| Formula | Symmetry | Method | Bulk elastic modulus [GPa] | expt. |
|---|---|---|---|---|
| Cs2NbTe5Ti2 | P-6m2, No. 187 | DFT-r2SCAN | 41 | - |
| Hg2Li4O3 | C2/m, No. 12 | DFT-r2SCAN | 42 | - |
| Br4MgRb2 | I4/mmm, No. 139 | r²SCAN+rVV10 | 21 | - |
| strontium diazenide | C2/c, No. 15 | DFT-r2SCAN | 67 | SrN2 (I4/mmm): bulk modulus 78 GPa (298 K, synchrotron powder XRD in a diamond-anvil cell) |
| LiMn2Ga | F-43m | DFT-r2SCAN | 66 | - |
| Be2Fe10Sc5Y | Imm2, No. 44 | DFT-r2SCAN | 105 | - |
| HfSe | P-6m2 | DFT-r2SCAN | 136 | - |
| Nb4Fe2Ge | Cmmm | DFT-r2SCAN | 176 | - |
| FeNiO6Y2 | P21/c, No. 14 | r²SCAN+U | 184 | - |
| CrGaO4V | Imma, No. 74 | r²SCAN+U | 201 | - |
| GeSc2Se4 | Fd-3m, No. 227 | r²SCAN+rVV10 | 57 | - |
| Fe8Mn2O25P5 | C2/c, No. 15 | r²SCAN+U | 154 | - |
| KCuS | Cmcm | r²SCAN+rVV10 | 23 | - |
| Zr2TaCu2C3 | I4/mmm | DFT-r2SCAN | 206 | - |
| Lu2Mn3Si | R-3m, No. 166 | DFT-r2SCAN | 73 | - |
| Co2Ni13 | P-1, No. 2 | DFT-r2SCAN | 220 | - |
| B2Li2NiRh5 | P4/mbm, No. 127 | DFT-r2SCAN | 186 | - |
| Fe5Al6 | Immm | DFT-r2SCAN | 129 | - |
| CoFe2 | P-3m1, No. 164 | DFT-r2SCAN | 197 | - |
| Mg3NiFe2O4(BO3)2 | Pbam | r²SCAN+U | 174 | - |
| Ta2Cr3Pd7 | P-3m1 | DFT-r2SCAN | 176 | - |
| KSbTe2 | R-3m, No. 166 | r²SCAN+rVV10 | 31 | - |
| Be5MgMn3Nb3 | P3m1, No. 156 | DFT-r2SCAN | 112 | - |
| FeGeHY | P4/nmm, No. 129 | DFT-PBEsol | 109 | - |